Computed values

[r²SCAN] AgIn (P-6m2), +0.75% uniaxial strain along [11-20]: volume = 21 Å³/atom
[GFN1-xTB (tight binding)] fcc elemental ruthenium: volume = 14 Å³/atom; vs observed: Ru (P63/mmc): volume 13.55 Å³/atom (diffraction)
[DFT-LDA] ZrW₂Mo (P2/m, #10), at 10 GPa: volume = 16 Å³/atom
[PET-MAD-S 1.6 (machine-learned potential)] theta-aluminum(III) oxide: volume = 9 Å³/atom; vs observed: volume 9.37 Å³/atom (diffraction)